First-principles data

| crystal | space group | system | functional | remark | calculated energy band gap [eV] | lab value |
|---|---|---|---|---|---|---|
| Rh2O3(II)-type Ga₂O₃ | - | (010) plane strained biaxially by +0.5% | HSE06 hybrid DFT | - | 4.25 | unstrained Ga2O3 (β): band gap 4.6 eV (bulk sample, REELS) |
| Fe₂InY₃ | P4/mmm, #123 | - | HSE06 hybrid DFT | doubtful: it relaxed to a cell whose proportions differ from the given one's by over 8% | 0.00 | - |
| Ba2HfPtO6 | Fm-3m | - | DD-r²SCANH+SOC | - | 3.77 | - |
| Sc3GaN4 | Cmmm | - | HSE03 | - | 1.36 | - |
| AlCo₂Hf | I4/mmm, #139 | - | HSE06 hybrid DFT | - | 0.00 | - |
| CaTl2SiSe4 | I-42m | - | HSE06 hybrid DFT | - | 1.53 | - |
| As₂K₂MgZn | P4̄m2, #115 | - | DD-PBE0 | - | 1.19 | - |
| Nb5VSn2 | P-4m2 | - | HISS+SOC | - | 0.00 | - |
| Al₂Se₄Zn | I4̄2m, #121 | (110) plane strained biaxially by +2% | HISS | - | 3.30 | unstrained Al2Se4Zn (phase not stated): band gap 3.68 eV (single crystal, 10 K, direct, A exciton series limit, E\|\|c, excitonic reflection spectra) |
| Ni₂O₄Pb | Fd3̄m, #227 | - | HSE06 hybrid DFT | doubtful | 0.82 | - |
| Br₆GaPbTl | P3, #143 | - | r2SCAN meta-GGA | - | 2.55 | - |
| HgTe | F4̄3m, #216 | at a pressure of 2 GPa | SCAN | - | 0.00 | HgTe (F-43m) at ambient pressure: band gap 0 eV (a semimetal, at an unstated temperature) |
| Cd₄Mg₂S₃Se₃ | P3m1, #156 | - | PBEsol+D3(BJ) | - | 0.99 | - |
| Cd2SnO4 | Pbam | - | DFT-LDA | - | 0.32 | - |
| H₅IrSr₂ | I4mm, #107 | - | HSE06 hybrid DFT | - | 1.17 | - |
| CdGeSe₄Zn | I4̄, #82 | - | DD-RSH-CAM | - | 2.14 | - |
| BaSrAg4Ge2Si2 | Amm2 | - | HSE06 hybrid DFT | - | 0.00 | - |
| Sn3PbCl8 | Cm | - | GGA-PBEsol | - | 2.62 | - |
| GaLiSTe | I2₁2₁2₁, #24 | - | DFT-LDA | - | 1.98 | - |
| InTi₂Zn | P4/mmm, #123 | - | HSEsol | - | 0.00 | - |
| I₂Sn | C2/m, #12 | - | RS-DDH+SOC | - | 2.06 | optical gap 2.57 eV (the direct exciton band, at 13 K, by polarised reflectivity, on a single crystal) |
| MgNOSc | P4/mmm, #123 | -1.2% [001] uniaxial strain | WC | - | 0.82 | - |
| AlBaGeZn₂ | I4mm, #107 | - | r2SCAN meta-GGA | - | 0.00 | - |
| cubic Hf3N4 | I-43d | -1.5% uniaxial strain along [110] | r2SCAN meta-GGA | - | 1.31 | unstrained Hf3N4 (I-43d): band gap 2.05 eV (soft X-ray absorption and emission spectroscopy) |
| AlCo₃Ti₂ | P4/mmm, #123 | - | BLYP | - | 0.00 | - |
| CuGaI₄ | I4̄, #82 | at a pressure of 1.5 GPa | HSE06 hybrid DFT | - | 2.82 | - |
| vacancy-ordered double perovskite Br₆Cs₂Sn | Fm3̄m, #225 | - | RS-DDH | - | 3.49 | - |
| InNTi₃ | Cmmm, #65 | - | DFT-LDA | - | 0.00 | - |
| H | I4/mmm, #139 | at a pressure of 3 GPa | HSE06+D3 | doubtful: two programs disagree under rVV10 | 9.41 | H2 (solid, P63/mmc) at ambient pressure: band gap 15.0 eV (solid molecular hydrogen) |
| CdMgO₄V | Cm, #8 | - | r²SCAN+D3(BJ) | - | 1.05 | - |
| AcCsTe₂ | R3̄m, #166 | - | HSE06 hybrid DFT | - | 2.56 | - |
| C₃Si₂Sn₃ | Fmm2, #42 | fixed Ge₃Si₂C₃ cell | HSE06 hybrid DFT | - | 0.00 | - |